r²SCAN+SOC run on FeAl (space group Pm-3m), +1.6% biaxial strain in the (111) plane, other dimensions held (remark: doubtful: the run may have ended in a false, metastable or unconverged electronic or spin state) finished: N(E) within ~0.2 eV of EF = 1.099 states/eV per atom, maximum atom-resolved spin moment = 1.994 μB, maximum absolute local orbital moment = 0.068 μB [lab value: unstrained FeAl (Pm-3m): ordered moment = 0 μB (for Fe)]
rev-vdW-DF2 run on trigonal SnTaVS₆ (space group P3̄1m) (remark: not the ground state) finished: N(E) within ~0.4 eV of EF = 0.469 states/eV per atom, spin polarisation in the vicinity of the Fermi level = 41.36 %, maximum atom-resolved spin moment = 0.705 μB, relative energy vs. P312 ordering = 11.63 meV/atom
r2SCAN meta-GGA run on Ti2BiSb3 (space group Fmm2), +1% biaxial strain in the (001) plane finished: volume = 22.6 A^3/atom
r2SCAN meta-GGA run on monoclinic YScSe₂O₆F₂ (space group Pm), under biaxial strain of +1.6% in the (010) plane finished: longest Y–neighbour distance in the first coordination sphere = 2.376 angstrom, perpendicular strain ε⊥ along the (010) normal = -0.487 %
r2SCAN meta-GGA run on tetragonal La₂AgPtGa₄Al₈ (space group I4/mmm) finished: volume = 19.2 A^3/atom
DFT (PBEsol) run on trigonal Zr₂PdAuGa₂ (space group P3̄m1), ordered P3̄m1 structure with 38% unlike-atom pairs finished: N(E) within ~0.4 eV of EF = 0.627 states/eV per atom
HISS+SOC run on monoclinic C₁₂H₁₂Se₄ (space group C2/m), at p = 4.5 GPa finished: effective mass of electrons = 0.66 m_e
r2SCAN meta-GGA run on Zr2N2O (space group C2/m) finished: unit cell dimension a = 13.69 angstrom, cell length b = 3.298 angstrom, lattice constant c = 8.237 angstrom, calculated density = 6.170 g/cm^3, average distance from each atom to its closest neighbor = 2.142 angstrom, conventional unit-cell parameter β = 100.4 degrees
rev-vdW-DF2 run on trigonal Pt₅S₂Se₄Te₄ (space group P3m1) finished: volume = 21.6 A^3/atom
DFT (PBEsol) run on rhombohedral AuSbO₂ (space group R3̄m) finished: E_f = -0.06 eV/atom
PET-OMat-S (machine-learned potential) run on cubic LaSm₃N₄ (space group Pm3̄m), -2.4% uniaxial strain parallel to [110] finished: E_strain = 6.891 meV/atom, σ (uniaxial, tension positive) = -5.516 GPa
r2SCAN meta-GGA run on Fe2AlB2 (space group Cmmm), +3.6% uniaxial strain along [100], other dimensions held (remark: doubtful) finished: E_strain = 15.92 meV/atom
DFT-LDA run on tetragonal MgAg₂F₈ (space group I422) (remark: doubtful: it includes the strain energy of another functional's geometry) finished: E_f = -1.82 eV/atom
DFT (PBEsol) run on cubic CuIn₄ScO₈ (space group F4̄3m) finished: volume = 13.1 A^3/atom
MACE-MPA-0 (machine-learned potential) run on tetragonal Ta₂Co₃Al₃ (space group P4mm) finished: B0 = 162 GPa
HSE06 hybrid DFT run on CrBr2 (space group C2/m) finished: magnetic moment per atom = 0.00 μ_B/atom
DFT-LDA run on tetragonal RhPdAs (space group P4/nmm), +1.6% uniaxial strain parallel to [100] finished: volume = 14.9 A^3/atom
r2SCAN meta-GGA run on cubic BaSiH₆ (space group Fm3̄m) finished: E_f = -0.13 eV/atom
DFT (PBEsol) run on Si3GeC2 (space group Cmc21), +1% uniaxial strain along [100], other dimensions held finished: direction-averaged hole mass mh (harmonic mean) = 0.658 m_e, E_strain = 1.126 meV/atom, σ (uniaxial, tension positive) = 3.191 GPa
MACE-MPA-0 (machine-learned potential) run on Nb3Ni4 (space group I4/mmm) (remark: without LO-TO splitting) finished: highest Γ-point phonon frequency = 204 1/cm
r²SCAN+D3(BJ) run on rhombohedral CaPdCl₆ (space group R3̄m), with the lattice vectors of SrPdCl₆ finished: average distance from each atom to its closest neighbor = 2.405 angstrom, average distance from the Ca site to its 6 nearest neighbors = 2.980 angstrom
r2SCAN meta-GGA run on tetragonal Ti₂Rh (space group I4/mmm) finished: unit cell dimension a = 3.049 angstrom, lattice constant c = 9.811 angstrom, calculated density = 7.232 g/cm^3, average distance from each atom to its closest neighbor = 2.676 angstrom, minimum first-shell coordination distance d_min of Rh = 2.676 angstrom, longest Rh–neighbour distance in the first coordination sphere = 2.676 angstrom [lab value: a = 3.078, c = 9.882 Å (MoSi2 type); Ti2Rh (phase not stated): density = 6.76 g/cm³]
r2SCAN meta-GGA run on TaZnGa2 (space group P4/mmm), on the lattice of TaZnAl2 finished: average distance from each atom to its closest neighbor = 2.770 angstrom, average distance from the Ga site to its 12 nearest neighbors = 2.783 angstrom
DD-r²SCANH run on ScCuV2O7 (space group C2) finished: calculated band-gap energy = 2.27 eV
WC run on cubic CrPt₇ (space group Fm3̄m) finished: magnetic moment per atom = 0.43 μ_B/atom
HSE06 hybrid DFT run on Ag2SbAlTe4 (space group C2) finished: volume = 34.1 A^3/atom
HSE06 hybrid DFT run on WAl8 (space group I4/mmm), -1% biaxial strain in the (001) plane finished: N(E) within ~0.2 eV of EF = 0.425 states/eV per atom, E_strain = 2.119 meV/atom, average in-plane stress (σxx + σyy)/2 (tensile > 0) = -2.223 GPa
r2SCAN meta-GGA run on triclinic Mg₄TiSnO₈ (space group P1̄), under biaxial strain of -0.5% in the (001) plane finished: E_strain = 0.628 meV/atom, average in-plane stress (σxx + σyy)/2 (tensile > 0) = -1.402 GPa
r²SCAN+rVV10 run on tetragonal MnNbZn₆ (space group P4/mmm) finished: magnetic moment per atom = 0.33 μ_B/atom
r2SCAN meta-GGA run on MgHg4S5 (space group P3m1), -2% uniaxial strain along [1-100] (remark: doubtful: the gap is so narrow that the bands may be crossed or inverted) finished: calculated band-gap energy = 0.10 eV
SCAN run on tetragonal TaZrTi₂O₈ (space group P422) finished: N(E) within ~0.4 eV of EF = 0.259 states/eV per atom, spin polarisation in the vicinity of the Fermi level = 86.62 %, maximum atom-resolved spin moment = 0.443 μB
optPBE-vdW run on orthorhombic CaIrAu (space group Imma) finished: volume = 19.9 A^3/atom